Calculated properties

r2SCAN+rVV10 predicts that SrPd3P16F48 (F-43m) has a V/N of 17.8 Å3/atom.
r2SCAN meta-GGA predicts that cubic dicalcium germanide has a V/N of 30.7 Å3/atom. As measured, Ca2Ge (P63mc) has a volume of 31.39 Å³/atom (diffraction).
r2SCAN+rVV10 predicts that AgZnInTe3 (I-42d) has a V/N of 31.7 Å3/atom.
LAK gives iron ditelluride (FeTe2) (Pnnm) a V/N of 27.8 Å3/atom.
r2SCAN meta-GGA predicts that YbCoO3 (Pnma) has a V/N of 10.0 Å3/atom. As measured, it has a volume of 10.06 Å³/atom (diffraction).
HSE06 hybrid DFT gives sulvanite-type Cu3NbTe4 (P-43m) a V/N of 27.3 Å3/atom.
r2SCAN+rVV10 gives Si4TeSe3 (Pmn21) a V/N of 22.3 Å3/atom.
r2SCAN meta-GGA predicts that MgAl2O4 (Cmcm) has a V/N of 8.5 Å3/atom. In experiments on MgAl2O4 (Fd-3m), the volume is 9.45 Å³/atom (diffraction).